Simulation summary

When Sb22Te3 (space group R3, rhombohedral) is calculated with r2SCAN+D4, the mean atomic volume is 31.5 A^3/atom.
When CaPb2CdTe2O12 (space group P-3, trigonal) is calculated with r2SCAN+rVV10, the crystallographic density D_x is 6.93 g/cm³, the E_compound − E_competing phases is 8 meV per atom and the energy of cohesion is 4.15 eV atom⁻¹.
When LiZr3Al2N (space group Fd-3m, cubic) is calculated with DFT (r2SCAN), the bulk modulus B is 121 GPa.
We ran DFT (r2SCAN) on MgSc8(SH)6Se2S8 (space group C2, monoclinic) and found that its mean atomic volume is 20.6 A^3/atom.
We ran DFT (r2SCAN) on KNaTlGaF6 (space group P42/mmc, tetragonal) and found that its ε_∞ (r2SCAN) is 2.43.
We ran r2SCANh on Ag16Cd7PdGe8S32 (space group P1, triclinic) and found that its mean atomic volume is 22.8 A^3/atom.
When YScBe7 (space group R-3m, rhombohedral) is calculated with DFT (r2SCAN), the calculated bandgap energy is 0.00 eV.
We ran hybrid DFT (HSE06) on LiCuAl2S4 (space group Pmn21) and found that its calculated smallest direct band-gap energy E_g,dir is 3.49 eV.
We ran r2SCAN+rVV10 on Cd3Se2S (space group Immm) and found that its mean atomic volume is 21.7 A^3/atom.
We ran DFT (r2SCAN) on Ca3ZnMnO6 (space group R-3c, rhombohedral) and found that its modulus of rigidity (G) is 75 GPa and its Young's modulus E is 191 GPa.
We ran hybrid DFT (HSE06) on Li3Ga4AsTe6 (space group R3, rhombohedral) and found that its calculated smallest direct band-gap energy E_g,dir is 1.84 eV and its bandgap calculated with spin–orbit coupling (SOC) is 1.55 eV.
When Ge2Te2Se (space group Cmc21) is calculated with r2SCAN+rVV10, the mean atomic volume is 26.1 A^3/atom.
When KZn7Pd7TaF48 (space group P1, triclinic) is calculated with r2SCAN0, the mean atomic volume is 12.6 A^3/atom.
When the (311) surface of Cu3CrS4 (space group P-43m, cubic) is calculated with DFT (r2SCAN), the surface energy σ is 0.55 J/m2.
When LiBeGa4As5 (space group I-4, tetragonal) is calculated with r2SCAN, without spin-orbit coupling, at 300 K, the conduction-band density of states effective mass is 0.15 m₀ and the DOS effective mass m_d* for holes is 0.44 m₀.
We ran r2SCAN+rVV10 on CsBa24O24 (space group Cmmm, orthorhombic) and found that its magnetic moment per atom is 0.00 Bohr magnetons per atom.
We ran r2SCAN+rVV10 on tellurium dioxide (TeO2) (space group Ia-3, cubic) and found that its calculated bandgap energy is 1.66 eV. When TeO2 (P43212) is measured, the band gap is 3.69 eV (powder, 295 K, diffuse reflectance).
We ran DFT (r2SCAN) on SrCa3Ti4O12 (space group Pm, monoclinic) and found that its modulus of rigidity (G) is 90 GPa and its Young's modulus E is 228 GPa.
When CrMoO4 (space group C2/m, monoclinic) is calculated with r2SCAN+U, the crystallographic density D_x is 4.78 g/cm³ and the E_compound − E_competing phases is 54 meV per atom.
When vulcanite (copper(II) telluride) is calculated with vdW-DF-cx, the ΔH_f is -0.04 eV atom⁻¹. Measurements on CuTe (Pmmn) find a formation enthalpy of -6 kcal/mol (298 K).
We ran DFT (PBEsol) on RbY3Zr2O9 (space group P21/m, monoclinic) and found that its magnetic moment per atom is 0.00 Bohr magnetons per atom.
We ran DFT (r2SCAN) on Y3ZrN4 (space group Pm-3m) and found that its magnetic moment per atom is 0.00 Bohr magnetons per atom.
When Na5TaWS8 (space group P-4, tetragonal) (element: Na, temperature: 600, vacancies: 2) is calculated with PET-MAD corrected by r2SCAN, by classical dynamics, the log₁₀ D*(Na) (value or upper bound, 600 K, 2% Na vacancies, MD with a DFT-corrected MLIP) is -4.74 cm²/s, the logarithm of the sodium ion conductivity (or its upper limit) at 600 K with 2% vacancies on the sodium sublattice is 0.33 log₁₀ of S/cm and the activation energy for Na diffusion with 2% Na vacancies from MD with a DFT-corrected potential is 0.11 eV.
When MnPtSi (space group Pnma, orthorhombic) is calculated with DFT (r2SCAN), the ΔH_f is -0.67 eV atom⁻¹.
We ran DFT (r2SCAN) on Ca2TaN3 (space group Cmc21, orthorhombic) and found that its bulk modulus B is 95 GPa.
When Zr8AgAl2Pb4N4 (space group Pm, monoclinic) is calculated with DFT (r2SCAN), the bulk modulus B is 98 GPa.
When Ca3La2Ni7 (space group P-3m1, trigonal) is calculated with r2SCAN+rVV10, the crystallographic density D_x is 6.50 g/cm³, the E_compound − E_competing phases is 156 meV per atom, the energy of cohesion is 4.16 eV atom⁻¹ and the N(E_F) is 0.46 per eV per atom.
When LiMgAlS3 (space group Cc, monoclinic) is calculated with G0W0@r2SCAN, the calculated direct QP gap (G₀W₀+SOC) is 5.87 eV and the calculated direct QP gap minus fundamental QP gap (G_0W_0, SOC included) is 0.00 eV.
When Nb4Al4Si4C11 (space group R-3m) is calculated with DFT (r2SCAN), the bulk modulus B is 230 GPa.
When Zr8C7 (space group Fm-3m) is calculated with DFT (r2SCAN), the calculated bandgap energy is 0.00 eV.
We ran DFT (r2SCAN) on GaTeI (space group P21/c, monoclinic) and found that its crystallographic density D_x is 4.82 g/cm³, its E_compound − E_competing phases is -34 meV per atom and its energy of cohesion is 2.64 eV atom⁻¹. In the lab, GaTeI (phase not stated) shows a density of 4.75 g/cm³.
We ran r2SCAN+rVV10 on CaCuGa6 (space group P4/mmm, tetragonal) and found that its modulus of rigidity (G) is 28 GPa and its Young's modulus E is 75 GPa.